Computed values

orthorhombic GeSe, ISPIN = 1 / r2SCAN+rVV10 / mean atomic volume: 23.6 Å^3/atom [observed: GeSe (Pnma): volume = 22.57 Å³/atom (diffraction)]
Th3P4 [I-43d, #220], temperature: 600, bands: hse06, carriers: electrons, doping: 19 / AMSET without the carriers' screening of phonons (r2SCAN's bands fitted to HSE06's, with spin-orbit coupling) / thermoelectric power from AMSET for 10¹⁹ electrons/cm³ at 600 K: -292 μV/K / peak n-type thermoelectric power factor S²σ at 600 K from AMSET: 21.4 μW/(cm K²) / n-type PF_max at 600 K (AMSET, best axis): 21.4 μW/(cm K²) / ratio of the maximum n-type power factor along the best axis to the worst-axis power factor at the same carrier concentration (AMSET, 600 K): 1.0 / maximum figure of merit zT under electron doping at 600 K using an assumed lattice thermal conductivity: 0.69
(110) SiC surface [Pm-3n, #223] / r2SCAN meta-GGA / γ_surf: 1.52 J/m2 [observed: SiC (phase not stated): mean surface energy = 2.8 J/m² (ceramic)]
CsTiMoO4(AsO4) [P-1, #2] / r2SCAN meta-GGA / enthalpy of formation: -2.23 eV/atom
(0001) Ga2OF4 surface [P-3c1, #165] / r2SCAN meta-GGA / γ_surf: 0.67 J/m2
Ni2O3 [R-3, #148] / r2SCAN+U / ΔE vs. competing phases: 41 meV/atom
InPb2Bi2 [I4/mmm] / r2SCAN meta-GGA / computed electronic band gap: 0.00 eV
ZnPtS2 [P4_2/mmc, #131] / r2SCAN meta-GGA / mean atomic volume: 19.2 Å^3/atom
InTa2Nb6S24 [C2/m, #12] / r2SCAN meta-GGA / second-largest principal plasma energy ħω_p as a fraction of the largest: 0.49 / solar absorptance α_s (flat surface): 55 % / light transmittance τ_v of a layer of thickness 10 nm under daylight illumination: 61 % / plasmonic figure of merit −ε′/ε″ at 633 nm: 0.00 / reflectivity R(λ = 633 nm): 42 % / reflectance difference between polarizations at 633 nm: 45 points
FeAsO4 [Cmmm], temperature: 300 / Boltzmann equation in r2SCAN+U / r2SCAN+U BTE mode-averaged phonon linewidth normalized by frequency at room temperature: 1.26 % / off-diagonal share of the phonon thermal conductivity at room temperature in an r2SCAN+U BTE calculation: 1.28 %
La2SiAs [Cmcm] / r2SCAN meta-GGA / phonon-limited resistivity at room temperature along the most conductive direction (r2SCAN, with any spin-orbit correction): 46.01 micro-ohm cm
BN [P6_3/mmc, #194] / an optimally tuned hybrid / computed electronic band gap: 6.71 eV [observed: band gap = 6.5 eV (hexagonal, approximate value)]
SrBiFeTiO6 [R3, #146] / r2SCAN+U / density: 6.65 g/cm^3
CuGaGeTe4 [I-4, #82], temperature: 300 / r2SCAN meta-GGA / phonon thermal conductivity κ_ph in the direction where it is highest, from the Boltzmann equation with r2SCAN at room temperature: 5.67 W m-1 K-1 / Tr(κ_L)/3 of the isotopically pure material at room temperature (BTE, r2SCAN functional): 4.91 W m-1 K-1 / proportion of heat-carrying phonon scattering due to four-phonon interactions in an r2SCAN BTE calculation at room temperature: 9.2 % / phonon mean free path at 50% cumulative lattice thermal conductivity at room temperature (BTE, r2SCAN): 88.9 nm / lattice thermal conductivity along the a axis at room temperature from the Boltzmann transport equation with r2SCAN: 4.38 W m-1 K-1 / b-axis lattice thermal conductivity at room temperature from the Boltzmann transport equation with r2SCAN: 4.38 W m-1 K-1
Ba3FeMo2O9 [P4mm] / r2SCAN meta-GGA / computed electronic band gap: 0.00 eV
W2OsIr [Pmm2, #25] / r2SCAN meta-GGA / mean atomic volume: 14.9 Å^3/atom
AlAs [Pbam, #55] / r2SCAN+rVV10 / density: 3.65 g/cm^3 / ΔE vs. competing phases: 45 meV/atom / cohesive energy of the solid: 3.97 eV/atom [observed: AlAs (zincblende, F-43m): density = 3.76 g/cm³, cohesive energy = 179 kcal/mol]
ScVB3 [Cmcm] / r2SCAN meta-GGA / enthalpy of formation: -0.54 eV/atom
AuInSiTe4 [P222, #16] / r2SCAN meta-GGA / phonon thermal conductivity κ_ph in the direction where it is highest, from the Boltzmann equation with r2SCAN at room temperature: 1.01 W m-1 K-1
Mg2PtHg [Fm-3m, #225] / r2SCAN meta-GGA / r2SCAN resistivity of a square wire of width 8 nm at room temperature: 18.1 micro-ohm cm
Sc8CAs6 [Fm-3m, #225] / a learned potential, Reuss's bound at 300 K, on a structure that the potential relaxed and DFT didn't / K_R (300 K, MLIP): 84.4 GPa
FeNi9 [P4/m, #83] / r2SCAN meta-GGA / magnetization M: 0.94 μB per atom [observed: Fe0.1Ni0.9 (alloy, Fm-3m): saturation moment per atom = 0.868 μB (5 K, SQUID magnetometry)]
AgAu2Ge2Si3P6 [I-42m], (110) surface / r2SCAN meta-GGA (remark: may be polar) / γ_surf: 0.94 J/m2
CaCuO2 [Cmmm, #65] / r2SCAN+U with independent particles and r2SCAN+U's gap, at long wavelengths / Δn(ω→0) in the IPA: 0.586 / static refractive index in the independent-particle approximation: 2.41
LiZnAlAs2 [P-4m2, #115] / HSEsol / ion-clamped dielectric constant: 8.99 / lowest zone-centre optical mode frequency: 99 1/cm / highest phonon frequency at Γ with the non-analytical term correction: 417 1/cm
(110) Ba2ThTe4 surface [Pbam, #55] / r2SCAN+rVV10 / γ_surf: 0.51 J/m2
Cs3BaBiZrTe3 [P2_1/c, #14], temperature: 300 / Boltzmann equation in PET-MAD, on a structure that the potential relaxed and DFT didn't / direction-averaged lattice thermal conductivity at room temperature from the phonon BTE with a machine-learning interatomic potential: 0.24 W m-1 K-1 / κ_ph at room temperature along the most thermally conductive direction, from the BTE using a machine learning potential (MLP): 0.27 W m-1 K-1 / lattice contribution to the thermal conductivity at room temperature, minimized over direction (Boltzmann equation, ML interatomic potential): 0.22 W m-1 K-1 / ratio of κ_L along the most conductive direction to that along the least conductive at room temperature (Boltzmann transport, ML interatomic potential): 1.21 / direction-averaged LTC in the isotopically pure limit at room temperature (MLP-based phonon BTE): 0.25 W m-1 K-1 / average phonon linewidth-to-frequency ratio at room temperature from the Boltzmann transport equation with a machine-learned interatomic potential: 4.29 %
Cs5Ta2Nb3O10F10 [Cm, #8] / r2SCAN meta-GGA / G: 24 GPa / E-modulus: 63 GPa
LiLuMg18Se16S4 [P4/mmm, #123] / r2SCAN+rVV10 / magnetization M: 0.00 μB per atom
La2MnHfO6 [P21/c], temperature: 300 / HSE06 hybrid DFT / relative weight of the four-phonon channel in the scattering of phonons that carry heat, from HSE06-based Boltzmann transport at room temperature: 8.9 % / phonon mean free path at which the normalized cumulative κ_L reaches 0.5 (BTE with HSE06, T = 300 K): 33.1 nm
CsBeBr3 [R3m, #160] / r2SCAN+rVV10 / mean atomic volume: 32.8 Å^3/atom
Mg2NiGa [F-43m] / r2SCAN, from the optical spectrum / plasma frequency of the Drude term: 6.30 eV